{"compound": "Ge2SSe", "space_group": "R-3m", "method": "PET-OMAD-S (machine-learned potential)", "lowest optical phonon at the zone centre (negative if imaginary) [cm⁻¹]": -85.70}
{"compound": "ZnMgO2", "space_group": "P4/mmm, no. 123", "system": "-1.5% (001) biaxial strain", "method": "PBEsol", "lowest optical phonon at the zone centre (negative if imaginary) [cm⁻¹]": 189.6, "mean electronic relative permittivity": 4.225, "long-wavelength refractive index (mean over directions)": 2.055, "birefringence (extraordinary less ordinary index)": 0.017}
{"compound": "LiNa3S4", "space_group": "P-3m1, no. 164", "method": "LDA", "lowest optical phonon at the zone centre (negative if imaginary) [cm⁻¹]": 40.57}
{"compound": "tungsten diarsenide (WAs2)", "space_group": "I4/mmm, no. 139", "method": "MACE-MPA-0 (machine-learned potential)", "lowest optical phonon at the zone centre (negative if imaginary) [cm⁻¹]": 112.0}
{"compound": "AlSc3YN5", "space_group": "R3m, no. 160", "method": "PET-OMat-S (machine-learned potential)", "lowest optical phonon at the zone centre (negative if imaginary) [cm⁻¹]": 107.8}
{"compound": "Mg2Ge3O8", "space_group": "P63mc, no. 186", "method": "SevenNet-l3i5 (machine-learned potential)", "lowest optical phonon at the zone centre (negative if imaginary) [cm⁻¹]": 83.48}
{"compound": "tetragonal BaO2", "space_group": "I4/mmm", "system": "+3.6% shear strain between [001] and [100]", "method": "PBE", "lowest optical phonon at the zone centre (negative if imaginary) [cm⁻¹]": 132.3, "mean electronic relative permittivity": 3.535, "long-wavelength refractive index (mean over directions)": 1.880, "lab value": "unstrained BaO2 (I4/mmm): refractive index = 1.775 (at 589 nm, middle principal value)"}
{"compound": "β-LiAl", "space_group": "Fd-3m", "system": "+2% biaxial strain in the (111) plane, other dimensions held", "method": "r²SCAN", "lowest optical phonon at the zone centre (negative if imaginary) [cm⁻¹]": 250.7}
{"compound": "cadmium telluride (CdTe)", "system": "-1.5% (001) biaxial strain", "method": "Stillinger-Weber (force field)", "lowest optical phonon at the zone centre (negative if imaginary) [cm⁻¹]": 170.8}
{"compound": "B2 ZnY", "system": "+1% (111) biaxial strain", "method": "PET-MAD-S 1.6 (machine-learned potential)", "lowest optical phonon at the zone centre (negative if imaginary) [cm⁻¹]": 136.2}
{"compound": "Si5Ge3", "space_group": "P-43m, no. 215", "system": "-2.25% strain along [110], no Poisson relaxation", "method": "SevenNet-0 (machine-learned potential)", "lowest optical phonon at the zone centre (negative if imaginary) [cm⁻¹]": 118.2}
{"compound": "GaAlSr", "space_group": "P-6m2, no. 187", "method": "PBEsol", "lowest optical phonon at the zone centre (negative if imaginary) [cm⁻¹]": 92.37}
{"compound": "boron nitride (BN)", "system": "isolated sheet, -1% equibiaxial in-plane strain", "method": "PBE", "lowest optical phonon at the zone centre (negative if imaginary) [cm⁻¹]": 797.7}
{"compound": "Ag2As2SnS6", "space_group": "P-3, no. 147", "method": "PBE", "lowest optical phonon at the zone centre (negative if imaginary) [cm⁻¹]": 46.27}
{"compound": "alpha-iron disilicide", "method": "rVV10", "lowest optical phonon at the zone centre (negative if imaginary) [cm⁻¹]": 224.3}
{"compound": "bismuth scandate (BiScO3)", "space_group": "R3m, no. 160", "system": "pressure: 5 GPa", "method": "r²SCAN", "lowest optical phonon at the zone centre (negative if imaginary) [cm⁻¹]": 142.8, "mean electronic relative permittivity": 4.985, "long-wavelength refractive index (mean over directions)": 2.233, "birefringence (extraordinary less ordinary index)": -0.074}
{"compound": "Al2Ga2PAs3", "space_group": "P-4m2, no. 115", "system": "-1% (001) biaxial strain", "method": "r²SCAN", "lowest optical phonon at the zone centre (negative if imaginary) [cm⁻¹]": 75.65, "mean electronic relative permittivity": 9.285, "long-wavelength refractive index (mean over directions)": 3.047}
{"compound": "Mg2STe", "space_group": "P3m1, no. 156", "method": "PBEsol", "lowest optical phonon at the zone centre (negative if imaginary) [cm⁻¹]": 28.08, "mean electronic relative permittivity": 5.077, "long-wavelength refractive index (mean over directions)": 2.253}
{"compound": "ZrPtS4", "space_group": "P3m1", "method": "MACE-MPA-0+D3(BJ) (machine-learned potential)", "lowest optical phonon at the zone centre (negative if imaginary) [cm⁻¹]": 22.10}
{"compound": "yttrium trifluoride (YF3)", "space_group": "P-3m1, no. 164", "method": "PBEsol", "lowest optical phonon at the zone centre (negative if imaginary) [cm⁻¹]": 136.1, "mean electronic relative permittivity": 2.418, "lab value": "YF3 (Pnma): electronic permittivity = 2.289 (along a, 295 K, polarized infrared reflectance)"}
{"compound": "SrIn2As2", "space_group": "P63/mmc", "system": "-2.4% uniaxial strain along [11-20]", "method": "MACE-MPA-0 (machine-learned potential)", "lowest optical phonon at the zone centre (negative if imaginary) [cm⁻¹]": 30.83}
{"compound": "Ni2LaGe2", "space_group": "I4/mmm, no. 139", "system": "+1% strain along [001], no Poisson relaxation", "method": "PBEsol", "lowest optical phonon at the zone centre (negative if imaginary) [cm⁻¹]": 27.46}
{"compound": "In2Ba3O3Se3", "space_group": "Imm2, no. 44", "method": "MACE-MPA-0 (machine-learned potential)", "lowest optical phonon at the zone centre (negative if imaginary) [cm⁻¹]": -119.1}
{"compound": "lanthanum oxytelluride (La2O2Te)", "space_group": "I4/mmm, no. 139", "system": "-2% (001) biaxial strain", "method": "PBE", "lowest optical phonon at the zone centre (negative if imaginary) [cm⁻¹]": 74.21, "mean electronic relative permittivity": 7.174}